MgIn (Pmma, orthorhombic), without spin polarization / r2SCAN meta-GGA / volume 22.8 Å³/atom [lab value: MgIn (P4/mmm): volume = 23.03 Å³/atom (diffraction)]
CaY4ON4 (I4/mmm, tetragonal) / r2SCAN meta-GGA / volume 14.5 Å³/atom
Na2Li2Ba (I4/mmm) / DFT (PBE) / volume 37.1 Å³/atom
CsPbLuF6 (I4mm, tetragonal) / DFT (PBE) / volume 20.6 Å³/atom
CsLuSe2 (P6_3/mmc, hexagonal) / r2SCAN+rVV10 / volume 30.5 Å³/atom
TiRh5As (P4/mmm, tetragonal) / r2SCAN meta-GGA / volume 14.6 Å³/atom
C2NCl3 (R3m, rhombohedral) / r2SCAN+D4 / volume 22.2 Å³/atom
ordered BaSnTe0.5Se1.5 (Pc, monoclinic) / HSE06+D3 / volume 30.7 Å³/atom
Nb4Ni6Sn5 (I-4, tetragonal) / DFT (PBE) / volume 17.8 Å³/atom
Ba2Bi2Nb3O12 (I4/mmm) / r2SCAN meta-GGA / volume 14.0 Å³/atom
MgThTeO6 (P312, trigonal) / r2SCAN meta-GGA / volume 13.1 Å³/atom
CsMo3Te6 (P-1, triclinic), without spin polarization / r2SCAN+rVV10 / volume 32.3 Å³/atom
Gd2Pb (P63/mmc) / r2SCAN meta-GGA / volume 29.2 Å³/atom
Sc4CoGe (P4/mcc) / r2SCAN meta-GGA / volume 20.1 Å³/atom
Rb4P2O7 (Cm) / r2SCAN meta-GGA / volume 19.0 Å³/atom
CsReN2S (Pbcm, orthorhombic) / r2SCAN meta-GGA / volume 28.3 Å³/atom
SrCu4P2 (R-3m, rhombohedral) / r2SCAN+rVV10 / volume 15.4 Å³/atom
SbF3 (R-3, rhombohedral) / DFT (PBE) / volume 21.9 Å³/atom [lab value: SbF3 (Ama2): volume = 16.76 Å³/atom (diffraction)]
RbYW2O8 (P4/nnc, tetragonal) / HSE06 hybrid DFT / volume 15.5 Å³/atom
MnFeCoNi (F-43m, cubic) / DFT (PBE) / volume 11.9 Å³/atom
BiTeI (P3m1) / rev-vdW-DF2 / volume 38.3 Å³/atom
Tl3ReO5 (P63mc) / r2SCAN meta-GGA / volume 21.0 Å³/atom
CsFe2N2 (I4/mmm, tetragonal) / r2SCAN meta-GGA / volume 15.6 Å³/atom
ThMn6Sn6 (Immm, orthorhombic) / r2SCAN+rVV10 / volume 19.7 Å³/atom